DFT results

crystal; space group; case; method; remark; result; lab value
GST124 (GeSb₂Te₄); -; free-standing 2D crystal; rev-vdW-DF2; doubtful; conduction band minimum below the vacuum level 4.98 eV; -
SnHfO₄; Cmmm; ε_biax = -0.5% in the (001) plane; DFT-PBE; -; "energy relative to the unstrained structure 0.762 meV atom⁻¹; average in-plane stress (σ_xx + σ_yy)/2 (tensile > 0) -1.671 GPa"; -
HfSSe; -; free-standing 2D crystal, +2% equibiaxial in-plane strain; DFT (LDA); -; ionization energy 6.17 eV; -
SnPb₂SeTe₂; P3̄m1; -; DFT (LDA); -; effective mass of electrons 0.12 m0; -
bcc iron; -; -; DFT-PBE; -; bulk modulus 190 GPa; bulk modulus = 169.8 GPa (293 K, soft)
Al₃Cu₄Ag₃; P3m1; -; PET-MAD-S 1.6 (machine-learned potential); -; bulk modulus 107 GPa; -
Ti₅TlSe₈; C2/m; at 1 gigapascals; DFT-PBE; -; "unit-cell edge length a 18.78 Å; b lattice parameter 3.555 Å; c 9.169 Å; mass per unit volume 6.022 g cm⁻³; average nearest-neighbor distance 2.598 Å; shortest Tl nearest-neighbour distance 3.455 Å"; Ti5TlSe8 (C2/m): a = 18.773, b = 3.583, c = 9.107 Å (diffraction, on the paper's own axes)
W3MoS4Se4; Pm; -; r2SCAN+rVV10; doubtful; effective mass of electrons 0.61 m0; -
WTl₂Cl₆; Fm3̄m; using the Cs₂WCl₆ cell parameters; DFT-PBE; -; "average nearest-neighbor distance 2.687 Å; average Tl-site bond length (12 nearest neighbors) 3.746 Å"; -
1T-PtSe2; P-3m1; -3% uniaxial strain along [1-100]; r2SCAN+rVV10; doubtful: it relaxed to a cell whose proportions differ from the given one's by over 8%; average volume per atom 21.4 A^3/atom; unstrained PtSe2 (P-3m1): volume = 20.18 Å³/atom (diffraction)
GeSiC₂; P3m1; -; hybrid DFT (HSE06); -; computed minimum direct band gap 4.230 eV; -
In₉ScLu₂; P3̄m1; ε_biax = -2.4% in the (112̄0) plane; DFT-PBE; -; computed bandgap 0.00 eV; -
LiSr2InSb2; Pmn21; +2.25% shear strain between [010] and [001]; DFT-PBEsol; -; electronic density of states near the Fermi level (within about 0.4 eV) 0.301 states/eV per atom; -
vacancy-ordered double perovskite potassium hexabromostannate; Fm3̄m; ε_biax = -0.5% in the (110) plane; PET-MAD-S 1.6 (machine-learned potential); -; frequency of the lowest Γ-point optical mode (negative values denote imaginary frequencies) -31.72 1/cm; -
Ni₃PdFe₂Mn₂; P4mm; -; PET-OMat-S (machine-learned potential); -; average volume per atom 12.4 A^3/atom; -
SiSn; Pmma; ε_biax = -0.75% in the (001) plane; DFT-PBE; without LO-TO splitting; highest phonon wavenumber at q = 0 (without LO–TO splitting) 393 1/cm; -
Pb₈SSe₇; Amm2; -; rev-vdW-DF2; -; m_h* (harmonic average over directions) 0.114 m0; -
Ge₃Si₃N₈; Pm; ε_biax = +1.5% in the (001) plane; DFT (r2SCAN); doubtful; energy relative to the unstrained structure 6.291 meV atom⁻¹; -
yttrium oxyselenide (Y₂O₂Se); I4/mmm; -; HSE06@PBE; -; computed minimum direct band gap 3.612 eV; -
SnDyPBr; R3m; -; r2SCAN+rVV10; -; computed bandgap 0.00 eV; -
antimony (Sb); P4/mmm; -; DFT-PBEsol; -; average volume per atom 28.7 A^3/atom; Sb (R-3m): volume = 30.14 Å³/atom (diffraction)
TiHf₃O₈; C222; -; PW91; -; effective mass of electrons 0.94 m0; -
CuPt-ordered GaAlAs2; R3m; +1% biaxial strain in the (0001) plane; HSE06@PBE; -; computed bandgap 1.14 eV; -
germanium carbide (GeC); P6̄m2; -; rSCAN; doubtful: it includes the strain energy of another functional's geometry; E_form 1.66 eV atom⁻¹; -
Sn₂ZrHfS₈; P3m1; ε_biax = +0.8% in the (0001) plane; PBE+D3(BJ); -; m_h* (harmonic average over directions) 0.820 m0; -
SnGe₂Si₃N₈; C2; -; PBE+D3(BJ); -; computed bandgap 2.42 eV; -
BaSrHfZrO6; Pmmm; -; DFT-PBEsol; -; computed bandgap 3.41 eV; -
Mg₂GeZn₂O₅; R3m; -; DFT-PBE; -; m_h* (harmonic average over directions) 3.927 m0; -
IrIn; Pm-3m; +3% biaxial strain in the (001) plane; DFT-PBE; without LO-TO splitting; highest phonon wavenumber at q = 0 (without LO–TO splitting) 148 1/cm; -
YGaO3; P3m1; -; DFT (r2SCAN); doubtful: it includes the strain energy of another functional's geometry; E_form -2.80 eV atom⁻¹; -
Co₃Cd₂O₅; I4̄m2; -; PET-OMat-S (machine-learned potential); -; frequency of the lowest Γ-point optical mode (negative values denote imaginary frequencies) 49.30 1/cm; -
AlIn; Cmmm; -; DFT (LDA); -; "electronic density of states near the Fermi level (within about 0.2 eV) 0.406 states/eV per atom; average electron speed at the Fermi level 14.54 10⁵ m/s"; -